First-principles data

Q: What does HSE06+D3 give for ZrNF (P21/c)?
A: The volume is 12.3 Å³ per atom.

Task: estimate the HSE06+D3 result for NbBrCl (P-1).
Answer: volume 21.0 Å³ per atom

Task: estimate the r2SCAN meta-GGA result for NaBa2VO5 (Cc).
Answer: volume 16.7 Å³ per atom

Task: estimate the r2SCAN meta-GGA result for YCuSn (P63/mmc).
Answer: volume 21.9 Å³ per atom

Task: estimate the r2SCAN+rVV10 result for CsLaPt4 (P3m1).
Answer: volume 31.2 Å³ per atom

Experiment gives CsH (Fm-3m) a volume of 32.40 Å³/atom (diffraction).
Task: estimate the r2SCAN meta-GGA result for rock-salt CsH (Fm-3m).
Answer: volume 32.4 Å³ per atom

Task: estimate the PBE+D3 result for GaZrTaO6 (P42nm).
Answer: volume 11.6 Å³ per atom

Q: What does r2SCAN meta-GGA give for CaCu2 (Imma)?
A: The volume is 18.1 Å³ per atom.

Task: estimate the DFT (PBE) result for La2MgIr (Fm-3m).
Answer: volume 25.9 Å³ per atom

Q: What does r2SCAN meta-GGA give for VCrB4 (Immm)?
A: The volume is 7.9 Å³ per atom.

Task: estimate the r2SCAN meta-GGA result for CaY3H11 (R3m).
Answer: volume 9.8 Å³ per atom

Q: What does r2SCAN+rVV10 give for SrPdBi (Pnma)?
A: The volume is 26.0 Å³ per atom.

Q: What does r2SCAN meta-GGA give for Fe2TiSi (Fm-3m)?
A: The volume is 11.2 Å³ per atom.

Q: What does vdW-DF3-opt2 give for SrIBr (Pnma)?
A: The volume is 32.6 Å³ per atom.

Q: What does r2SCAN+rVV10 give for Sr2ScO3Cl (P4/nmm)?
A: The volume is 16.6 Å³ per atom.

Q: What does r2SCAN+rVV10 give for AuPo (C2/m)?
A: The volume is 27.3 Å³ per atom.

Q: What does r2SCAN+rVV10 give for BiCuTe2 (P-3m1)?
A: The volume is 28.9 Å³ per atom.

Task: estimate the r2SCAN meta-GGA result for CaMg2F6 (Pbcn).
Answer: volume 11.7 Å³ per atom

Task: estimate the r2SCAN+rVV10 result for Ba3ScTe2S3 (P63/mcm).
Answer: volume 30.0 Å³ per atom

When Cr2N (P-31m) is measured, the volume is 9.97 Å³/atom (diffraction).
Task: estimate the r2SCAN meta-GGA result for Cr2N (P-31m).
Answer: volume 10.4 Å³ per atom

Task: estimate the r2SCAN meta-GGA result for LiIn(CO3)2 (R-3).
Answer: volume 9.9 Å³ per atom

Q: What does r2SCAN meta-GGA give for W2MoReC4 (Pmm2)?
A: The volume is 10.3 Å³ per atom.

Task: estimate the r2SCAN meta-GGA result for Cs2Pd3Hg4Pb (R-3m) (no spin).
Answer: volume 29.5 Å³ per atom

Q: What does r2SCAN meta-GGA give for LiRh (P-6m2)?
A: The volume is 13.2 Å³ per atom.

Q: What does r2SCAN meta-GGA give for RbNaCO3 (P63/mmc)?
A: The volume is 13.9 Å³ per atom.

Task: estimate the r2SCAN+rVV10 result for CsSi2(NH)(NH2)N2 (P21).
Answer: volume 11.7 Å³ per atom

Q: What does DFT (PBEsol) give for Rh2Pt3Ga (P63/mcm)?
A: The volume is 14.4 Å³ per atom.

Q: What does DFT (PBE) give for CsCl-type CaPd (Pm-3m)?
A: The volume is 22.1 Å³ per atom.

Q: What does DFT (PBEsol) give for Ti5Nb5Ge6 (P-6)?
A: The volume is 16.1 Å³ per atom.

Q: What does r2SCAN+rVV10 give for YAu2 (I4/mmm)?
A: The volume is 20.5 Å³ per atom.

Task: estimate the r2SCAN meta-GGA result for CaThGe3 (Pmmn).
Answer: volume 23.8 Å³ per atom

Q: What does r2SCAN meta-GGA give for SrIr2 (Fd-3m)?
A: The volume is 19.0 Å³ per atom.